| formula | symmetry | case | functional | remark | result | experiment |
|---|---|---|---|---|---|---|
| niobium diselenide | R-3m, #166 | two-dimensional crystal, 1L | PBE+D3(BJ) | - | work function 4.9 eV | NbSe2 (P63/mmc): work function 5.9 eV |
| ordered In0.25Ga0.25Al0.5As0.5Sb0.5 | Pm, #6 | - | GGA-PBE | - | density 4.624 g/cm³; mean distance to the nearest neighbour 2.586 Å; lattice constant a 7.461 Å; lattice constant b 4.306 Å; lattice constant c 7.483 Å; β of the conventional cell 109.3 ° | - |
| Ca2VN3 | C2/c | (001) surface, 5.7 Å film | GGA-PBE | - | electron affinity 2.7 eV | - |
| HfPtSe3Te | Pm | I substituting for Se (site 1 of 3), 8.33% I | r²SCAN+D3(BJ) | - | density of states within about 0.4 eV of the Fermi level 0.297 states/eV per atom | - |
| stage-2 LiC12 | - | two-dimensional crystal, 1L | PET-MAD-S 1.6 (machine-learned potential) | doubtful: it includes the strain energy of another functional's geometry | cleavage energy 0.2 J/m² | - |
| RuPt4 | I4/mmm, #139 | - | GGA-PBE | - | density of states within about 0.4 eV of the Fermi level 1.288 states/eV per atom | - |
| rhombohedral lanthanum ferrite | - | - | CHGNet 0.3.0 (machine-learned potential) | - | volume 13 Å³ per atom | LaFeO3 (Pnma): volume 12.14 Å³/atom (275 K, diffraction) |
| MgZnSe2 | P63mc | (10-10) surface, 7.2 Å film | GGA-PBE | - | electron affinity 4.1 eV | - |
| NbP | I41md | (110) surface, 4.7 Å film | GGA-PBE | - | surface energy 2.0 J/m² | - |
| Mn2SbPSe6 | R3, #146 | two-dimensional crystal, 2-layer-thick film | DFT-LDA | - | net moment 0.8 μB per atom | - |
| BaFe2Al9 | P6/mmm | neutral Al interstitial, 24-atom cell | r²SCAN | - | largest shift of a host atom 1.099 Å | - |
| La4O4TeSe | P2/m, #10 | - | GGA-PBEsol | - | volume 21 Å³ per atom | - |
| ordered TiSi0.625Ge0.375 | P2/m, #10 | V_Si^0 defect (site 4 of 4), simulation box of 32 atoms | GGA-PBE | - | density of states within about 0.4 eV of the Fermi level 0.652 states/eV per atom | - |
| ordered CdS0.5Se0.5 | Cm, #8 | V_S^0 defect (site 1 of 3), simulation box of 36 atoms | HSE06@PBE | - | calculated widest gap near the Fermi level 2.034 eV; calculated gap between filled and empty levels 2.034 eV | - |
| InGa2Al3N6 | P3m1 | Sn substituting for Ga (site 2 of 2), 1 in 6 | SevenNet-l3i5 (machine-learned potential) | - | substitution energy 2.2 eV | - |
| PtNiSi2 | P4mm, #99 | (110) surface plane, 4.6 Å thick film | PET-MAD-S 1.6 (machine-learned potential) | - | surface energy 0.8 J/m² | - |